Computed values

Calculations on Sr<sub>2</sub>HfZrO<sub>6</sub> in P4/mbm (+2.4% biaxial strain in the (001) plane) with HSE06@PBE yield a theoretical smallest direct gap of 5.565 eV.
With TPSS, we obtain for Cs<sub>2</sub>LiLaCl<sub>6</sub> in P4/mmm a theoretical smallest direct gap of 3.747 eV.
With r²SCAN, we obtain for ordered Hf<sub>0.8</sub>Zr<sub>0.2</sub>O<sub>2</sub> in C2/m a theoretical smallest direct gap of 4.229 eV.
With HSE06@PBE, we obtain for Ga<sub>2</sub>AlN<sub>3</sub> in P3m1 (+2.4% biaxial strain in the (10-10) plane, other dimensions held) a theoretical smallest direct gap of 2.964 eV. In the lab, Ga2AlN3 (alloy, P63mc) shows a band gap of 4.09 eV (film, photoluminescence peak).
Calculations on Tl<sub>3</sub>PBr<sub>6</sub> in Fm-3m with PBE0@PBE yield a theoretical smallest direct gap of 1.766 eV.
With GLLB-SC, we obtain for Al<sub>8</sub>C<sub>4</sub>S<sub>3</sub>O in R3m (+1% biaxial strain in the (0001) plane) a theoretical smallest direct gap of 1.554 eV.
With GGA-PBE, we obtain for InAlO<sub>3</sub> in R3c (+0.5% biaxial strain in the (10-10) plane) a theoretical smallest direct gap of 2.248 eV.
Calculations on In2AlSb3 in P3m1 with GW (G₀W₀@PBE) yield a theoretical smallest direct gap of 0.685 eV.
Calculations on GaB2N2P in P3m1 with GW (G₀W₀@PBEsol) yield a theoretical smallest direct gap of 1.818 eV.
Calculations on beta-SiC with GGA-PBE yield a theoretical smallest direct gap of 4.542 eV. In experiments on it, the smallest direct gap is 6.0 eV (cubic, 300 K).
With WC, we obtain for SiGe2N4 in P21/m (at 4 GPa) a theoretical smallest direct gap of 3.156 eV.
With GGA-PBE, we obtain for In<sub>2</sub>GaAlO<sub>6</sub> in P-6m2 (-1.6% uniaxial strain along [0001]) a theoretical smallest direct gap of 1.978 eV.
With LDA (VWN), we obtain for Sr<sub>2</sub>GaTaO<sub>6</sub> in I4/m (-3% uniaxial strain along [001]) a theoretical smallest direct gap of 4.050 eV.
Calculations on ordered Sn<sub>0.5</sub>Si<sub>0.5</sub>O<sub>2</sub> in P2<sub>1</sub> (on the lattice of GeSiO4) with GGA-PBE yield a theoretical smallest direct gap of 2.520 eV.
Calculations on double perovskite Ba<sub>2</sub>MgWO<sub>6</sub> (-1.5% uniaxial strain along [001]) with PBE0@PBE yield a theoretical smallest direct gap of 5.351 eV.
Calculations on AlBN2 in P3m1 (+2.4% uniaxial strain along [0001], other dimensions held) with PBE0@PBE yield a theoretical smallest direct gap of 6.796 eV.